DFT results

## rhombohedral Mg<sub>2</sub>LaTaO<sub>6</sub> in R-3
DD-RSH-CAM+SOC results
calculated band gap: 7.35 eV

## Zn5S3SeTe in R3m, +3% biaxial strain in the (10-10) plane, other dimensions held
PET-OMat-S (machine-learned potential) results
lowest optical phonon at the zone centre (negative if imaginary): 36.23 cm⁻¹

## cubic TiMo<sub>2</sub>Mn in F-43m, on the lattice of WMo2Mn
GGA-PBEsol results
density of states within about 0.2 eV of the Fermi level: 0.722 states/eV per atom
mean Fermi velocity: 4.050 10⁵ m/s

## tetragonal CaRuSn in P4/nmm
r²SCAN results
remark: doubtful
resistivity from phonons at 300 K (in the basal plane): 31.99 μΩ cm
resistivity from phonons at 300 K (along c): 101.0 μΩ cm
electron-phonon coupling constant λ: 0.178
electrons' mean free path at 300 K: 11.96 nm

## Al2Sc3N5 in C2/m
LC-ωPBE results
volume: 10.1 Å³ per atom

## monoclinic PbCdSn<sub>2</sub>Se<sub>4</sub> in P2/m
r²SCAN results
lattice constant a: 7.304 Å
lattice constant b: 4.235 Å
lattice constant c: 7.347 Å
density: 6.766 g/cm³
mean distance to the nearest neighbour: 2.959 Å
β of the conventional cell: 109.5 °

## C49 titanium disilicide in Cmcm
PBEsol+DMFT results
largest lasting moment of a d shell in the paramagnet: 0.025 μB
largest instantaneous moment of a d shell: 1.632 μB
mass enhancement of the quasiparticles: 1.099

## rhombohedral CoPtF<sub>6</sub> in R-3
r2SCAN+rVV10 results
largest spin moment on one atom: 2.701 μB

## orthorhombic Cd<sub>2</sub>HgMgS<sub>4</sub> in Pmm2
HISS results
remark: without LO-TO splitting
highest zone-center phonon: 347 cm⁻¹

## TaTi2N3 in R32
GGA-PBEsol results
volume: 9.9 Å³ per atom

## epsilon-cobalt monosilicide, +3% uniaxial strain along [111], other dimensions held
GFN1-xTB (tight binding) results
energy relative to the unstrained cell: 8.395 meV/atom
uniaxial stress, positive in tension: 7.412 GPa

## hcp aluminium, -0.8% uniaxial strain along [0001]
GW (G0W0 from PBEsol) results
calculated band gap: 0.00 eV
observed: unstrained Al (Fm-3m): band gap = 0 eV (a metal, no gap)

## InGa2AlP4 in P-4m2
GGA-PBEsol results
calculated smallest direct gap: 1.340 eV

## TiMoN in P4/nmm, on the lattice of HfMoN
WC results
density of states within about 0.2 eV of the Fermi level: 0.646 states/eV per atom

## Hf2Se3Te in P3m1, -2.25% uniaxial strain along [1-100], other dimensions held
r²SCAN results
density of states within about 0.2 eV of the Fermi level: 0.156 states/eV per atom

## rhombohedral CaRuCu<sub>2</sub> in R3m
r2SCAN+rVV10 results
volume: 18.5 Å³ per atom

## Ti₃TaMoAl in I4/mmm
HISS results
density of states within about 0.4 eV of the Fermi level: 0.915 states/eV per atom

## rhombohedral KF<sub>3</sub> in R-3m
TASK results
calculated smallest direct gap: 3.248 eV

## trigonal Ti<sub>2</sub>PtS<sub>4</sub>Se<sub>2</sub> in P3m1
r2SCAN+D3(BJ) results
density: 5.287 g/cm³
mean distance to the nearest neighbour: 2.439 Å
lattice constant a: 3.503 Å
lattice constant c: 17.05 Å
mean distance from the Ti site to its 6 nearest neighbours: 2.466 Å

## Ti3Ag in Pm-3n
r²SCAN results
density of states within about 0.4 eV of the Fermi level: 1.166 states/eV per atom
highest zone-centre vibration of the computed cell: 301.2 cm⁻¹

## monoclinic TeSe<sub>2</sub> in C2, +1.6% uniaxial strain along [010], other dimensions held
r²SCAN results
calculated band gap: 1.17 eV

## monoclinic In<sub>6</sub>BiSb<sub>2</sub>Te<sub>2</sub>Se in C2/m
r²SCAN results
formation energy: -0.26 eV per atom

## tetragonal dicobalt boride in I4/mcm
SCAN results
density of states within about 0.4 eV of the Fermi level: 0.621 states/eV per atom
spin polarisation near the Fermi level: -57.82 %
largest spin moment on one atom: 1.396 μB
observed: ordered moment = 0.8 μB (tetragonal CuAl2-type, for Co)

## Sr6Te5Se in C2/m
PET-OMAD-S (machine-learned potential) results
formation energy: -1.79 eV per atom